{"compound": "HfN (hafnium nitride)", "space_group": "P6₃/mmc", "method": "PBEsol", "volume per atom [A^3/atom]": 11.3, "lab value": "HfN (Fm-3m): volume = 11.53 Å³/atom (diffraction)"}
{"compound": "Hf₂Zr₂S₅Se₃", "space_group": "Cm", "system": "2D sheet, number of layers: 2", "method": "r2SCAN", "ionization energy [eV]": 6.16}
{"compound": "zinc tin aluminum oxide ZnSnAl₄O₈", "space_group": "C2/m", "system": "N incorporated on the O sublattice (N(O)) (next to 3 Al), dopant: N, 6.25%", "method": "PBEsol", "a-axis length [Å]": 10.11, "unit cell dimension b [Å]": 5.971, "lattice constant c [Å]": 5.817, "average distance from the dopant site to its 3 nearest neighbors [Å]": 1.923, "volume change per atom [%]": -1.169}
{"compound": "hexagonal HgO", "space_group": "P3121", "method": "r2SCAN+D3(BJ)", "a-axis length [Å]": 3.585, "lattice constant c [Å]": 8.745, "lab value": "a = 3.577, c = 8.681 Å (trigonal)"}